Computed values

| Formula | Space group | System | Functional | Largest local spin magnetic moment μ_spin [μ_B] | measured |
|---|---|---|---|---|---|
| Gd6Pd13Zn4 | Im-3m | - | PBE+U | 6.920 | - |
| Sc2CrO5 | Cmc21 | - | PBE+U | 2.140 | - |
| TlPbV2F9 | C2/c | - | PBE+U | 1.900 | - |
| Li3SbNi2O6 | C2/c | +1.5% biaxial strain in the (100) plane | PBEsol+U | 1.692 | unstrained Li3SbNi2O6 (C2/m): ordered moment = 1.62 μB (for Ni, low-temperature neutron powder diffraction) |
| Cu2MnInF7 | Imma | - | r2SCAN meta-GGA | 4.600 | - |
| CuAlSn2O6 | Pmm2 | - | r2SCAN meta-GGA | 0.126 | - |
| Mg2NiSi2O7 | P-421m | - | r2SCAN meta-GGA | 1.670 | - |
| NiPS3 | C2/m | - | DFT-LDA | 0.980 | ordered moment = 1.05 μB (monoclinic layered honeycomb, for Ni, quoted from earlier experiment) |
| La2TiNiO6 | Fm-3m | - | r²SCAN+rVV10 | 1.629 | La2TiNiO6 (P21/c): ordered moment = 2.05 μB (for Ni, 1.5 K, neutron powder diffraction) |
| NiO | R-3m | - | GGA-PBE | 1.341 | ordered moment = 2 μB (rhombohedral, for Ni, neutron diffraction) |
| Sr4MnO6 | R-3c | - | PBE+U | 3.170 | - |
| Pb2CoGe2O7 | P-42_1m | - | PBE+U | 2.700 | - |
| Rb3NiF6 | P-1 | - | r2SCAN meta-GGA | 0.930 | - |
| Mo4InS8 | F-43m | - | rev-vdW-DF2 | 0.193 | - |
| Mn10Ga3As3 | P-62m | - | GGA-PBE | 3.230 | - |
| SrCuFeO3 | P2/m | - | r2SCAN meta-GGA | 2.762 | - |